First-principles data

tetragonal TiTa5Al2 (P-4m2)
functional: AM05
DOS within ~0.2 eV of E_F: 1.384 states/eV per atom

hexagonal TiC (P63/mmc), pressurized to 2 GPa
functional: r²SCAN
DOS within ~0.2 eV of E_F: 0.237 states/eV per atom
mean magnitude of the group velocity on the Fermi surface: 4.452 10⁵ m/s

tetragonal Sc4FePt (P4/mmm)
functional: WC
DOS within ~0.2 eV of E_F: 0.941 states/eV per atom

trigonal Sm2CN2O2 (P-3m1)
functional: PBEsol+SOC
DOS within ~0.2 eV of E_F: 1.810 states/eV per atom
maximum site-projected spin moment: 4.963 Bohr magnetons
maximum on-site orbital magnetic moment (absolute value): 1.971 Bohr magnetons

rhombohedral Fe3S4 (R-3m), same cell size and shape as Bi3S4
functional: HSE06
DOS within ~0.2 eV of E_F: 0.411 states/eV per atom
spin polarization near the Fermi level: 39.77 %
maximum site-projected spin moment: 3.735 Bohr magnetons
measured: unstrained Fe3S4 (Fd-3m): ordered moment 3 μB (for Fe, 10 K, neutron powder diffraction)

orthorhombic SrMg2Ag (Cmcm)
functional: BEEF-vdW
remark: doubtful: the k-mesh, or the interpolation on it, may be too coarse
DOS within ~0.2 eV of E_F: 0.558 states/eV per atom

trigonal Pd2Zn3 (P-3m1)
functional: LDA (VWN)
DOS within ~0.2 eV of E_F: 0.369 states/eV per atom

In2S (P63/mmc)
functional: LDA
remark: doubtful
DOS within ~0.2 eV of E_F: 0.353 states/eV per atom

Ti3NbAl2N2 (P3m1)
functional: rSCAN
DOS within ~0.2 eV of E_F: 0.446 states/eV per atom

cubic RuPtP (F-43m), +0.5% biaxial strain parallel to (110)
functional: MGGAC
DOS within ~0.2 eV of E_F: 0.326 states/eV per atom
mean magnitude of the group velocity on the Fermi surface: 8.788 10⁵ m/s

cubic MnCo2Pb (Fm-3m)
functional: PBEsol
DOS within ~0.2 eV of E_F: 0.401 states/eV per atom
mean magnitude of the group velocity on the Fermi surface: 4.953 10⁵ m/s
maximum site-projected spin moment: 3.186 Bohr magnetons

rhombohedral MoTlF6 (R-3)
functional: r²SCAN
remark: doubtful: it relaxed to a cell whose proportions differ from the given one's by over 8%
DOS within ~0.2 eV of E_F: 0.670 states/eV per atom
spin polarization near the Fermi level: 100 %
maximum site-projected spin moment: 0.640 Bohr magnetons

rhombohedral Hf2In2C (R-3m)
functional: r²SCAN+SOC
DOS within ~0.2 eV of E_F: 0.331 states/eV per atom

cubic VReFe4 (F-43m)
functional: r²SCAN
DOS within ~0.2 eV of E_F: 0.944 states/eV per atom
spin polarization near the Fermi level: -1.11 %
Voigt–Reuss–Hill shear modulus: 103.6 GPa
E_VRH: 260.4 GPa
elastic stiffness c11: 307.7 GPa
elastic stiffness c12: 114.1 GPa

monoclinic WCo4Au4 (Cm)
functional: HSE06
DOS within ~0.2 eV of E_F: 0.414 states/eV per atom
spin polarization near the Fermi level: -5.66 %
maximum site-projected spin moment: 2.314 Bohr magnetons

rhombohedral Zr3TaC2N2 (R-3m), +2% biaxial strain parallel to (0001)
functional: mTASK
DOS within ~0.2 eV of E_F: 0.268 states/eV per atom

orthorhombic PdCu (Pmmn), same cell size and shape as PdAg
functional: PBEsol
remark: doubtful: the average over energy may be far from the value at the Fermi level itself, and can even change the other way
DOS within ~0.2 eV of E_F: 0.754 states/eV per atom

orthorhombic AlTe3 (Cmcm), same cell size and shape as ScTe3
functional: rev-vdW-DF2
DOS within ~0.2 eV of E_F: 0.604 states/eV per atom

tetragonal VNi7 (I4/mmm)
functional: OFR2
DOS within ~0.2 eV of E_F: 1.268 states/eV per atom

hexagonal UNi2Al3 (P6/mmm)
functional: HSE06
remark: not the ground state
DOS within ~0.2 eV of E_F: 0.425 states/eV per atom
spin polarization near the Fermi level: 9.90 %
maximum site-projected spin moment: 2.356 Bohr magnetons

tetragonal Hf5MoRu4 (P4/mmm)
functional: HISS
DOS within ~0.2 eV of E_F: 0.370 states/eV per atom

Sb6TeSe3 (Pm), +3.6% biaxial strain in the (100) plane
functional: SOGGA
DOS within ~0.2 eV of E_F: 0.383 states/eV per atom
E_strain: 16.14 meV/atom
direction-averaged in-plane stress σ_ip (positive for tension): 2.603 GPa

rhombohedral KRuO3 (R-3), +1.5% biaxial strain parallel to (0001)
functional: PBEsol
remark: doubtful: the average over energy may be far from the value at the Fermi level itself, and can even change the other way
DOS within ~0.2 eV of E_F: 0.576 states/eV per atom

anti-ThCr2Si2-type Gd2BiO2, strained +1.5% in shear between [001] and [100]
functional: PBEsol
DOS within ~0.2 eV of E_F: 0.140 states/eV per atom
spin polarization near the Fermi level: -10.68 %
maximum site-projected spin moment: 6.830 Bohr magnetons
E_strain: 0.367 meV/atom
stress in shear: 0.388 GPa

CaAgSb (P-6m2)
functional: PBEsol
DOS within ~0.2 eV of E_F: 0.185 states/eV per atom

rhombohedral Pd3Cu2AgIn2 (R3m)
functional: HSE06
DOS within ~0.2 eV of E_F: 0.303 states/eV per atom

trigonal Rh2Ag (P-3m1)
functional: PBEsol
DOS within ~0.2 eV of E_F: 1.176 states/eV per atom
mean magnitude of the group velocity on the Fermi surface: 3.656 10⁵ m/s

orthorhombic SnTl2GeP4 (Fmm2)
functional: rMS-RPBEl
DOS within ~0.2 eV of E_F: 0.200 states/eV per atom

orthorhombic VFeCoNi (Pmmm), same cell size and shape as VFeCoAg
functional: r²SCAN
remark: doubtful: it relaxed to a cell whose proportions differ from the given one's by over 8%
DOS within ~0.2 eV of E_F: 0.586 states/eV per atom
mean magnitude of the group velocity on the Fermi surface: 2.987 10⁵ m/s
spin polarization near the Fermi level: -80.63 %
maximum site-projected spin moment: 2.898 Bohr magnetons
orbital magnetic moment μ_L of the most magnetic species: 0.057 Bohr magnetons

Cu3Ag (I4/mmm), on the lattice of Cu3In
functional: PBEsol
DOS within ~0.2 eV of E_F: 0.321 states/eV per atom

rhombohedral AlGa (R-3m)
functional: OFR2
DOS within ~0.2 eV of E_F: 0.387 states/eV per atom
mean magnitude of the group velocity on the Fermi surface: 14.27 10⁵ m/s

Nb2S3Te, atomically thin sheet, uniaxial ε = -0.8% along the shortest lattice translation
functional: HSE06
DOS within ~0.2 eV of E_F: 0.417 states/eV per atom
E_strain: 0.466 meV/atom
uniaxial stress (tension positive): -0.557 N/m